Calculated properties

* LiIBr2 (space group R-3m): SevenNet-l3i5 (machine-learned potential) volume 30.8 Å^3/atom
* CsCl-type CsH (space group Pm-3m): DFT-LDA volume 24.0 Å^3/atom [experiment: CsH (Fm-3m): volume 32.40 Å³/atom (diffraction)]
* beryllium telluride (BeTe) (space group P-3m1): PET-MAD-S 1.6+D3(BJ) (machine-learned potential) volume 23.3 Å^3/atom
* YCo2Zn (space group R3m): DFT (PBEsol) volume 16.3 Å^3/atom
* W-Rh-Zn compound W2Rh3Zn (space group P4/mmm): MS2 volume 13.9 Å^3/atom
* Mg2Hg2ZnS5 (space group R3m), -0.75% biaxial strain in the (11-20) plane: r2SCAN meta-GGA volume 23.2 Å^3/atom
* magnesium zinc cadmium selenide (MgZnCdSe3) (space group P21): r2SCAN meta-GGA volume 25.8 Å^3/atom
* potassium indium iodide (K2InI5) (space group C2): HSE06 hybrid DFT volume 51.6 Å^3/atom